{"compound": "AlB7N8", "space_group": "No. 156", "system": "+1% (0001) biaxial strain", "method": "GFN1-xTB (tight binding)", "average volume per atom [Å³/atom]": 6.7}
{"compound": "rhombohedral BTO", "system": "-0.8% (11-20) biaxial strain", "method": "DFT (PBEsol)", "average volume per atom [Å³/atom]": 12.5, "experiment": "unstrained BaTiO3 (R3m): volume 12.85 Å³/atom (diffraction)"}
{"compound": "Ag3VSe4", "space_group": "No. 215", "method": "optB88-vdW", "remark": "doubtful", "CBM effective mass [m_0]": 3.53}
{"compound": "Zr3S2Se4", "space_group": "P-3m1", "system": "-1% biaxial strain in the (0001) plane", "method": "HSE06+D3(BJ)", "calculated Eg (direct) [eV]": 1.303, "strain energy [meV per atom]": 2.304, "mean biaxial stress (tension positive) [GPa]": -1.640}